Computed values

Formula, Space group, System, Theory, Remark, Result, expt.
C2H2Cl4, P21/c, -, LDA, doubtful, electron effective mass m* 3.04 m₀, -
TiCo3, "I4/mmm, tetragonal", -, PBEsol, -, volume per atom 11 Å3/atom, TiCo3 (Pm-3m): volume 11.38 Å³/atom (diffraction)
C22H14N2, "P21/c, monoclinic", at 1.5 GPa, r2SCAN+D3(BJ), -, minimum optical phonon frequency ω_min at the Γ point (imaginary modes negative) 48.25 cm^-1, -
ordered MoSe1.5Te0.5, "P3m1, trigonal", -, rev-vdW-DF2, -, directional harmonic mean hole mass ⟨1/m_h*⟩⁻¹ 1.271 m₀, -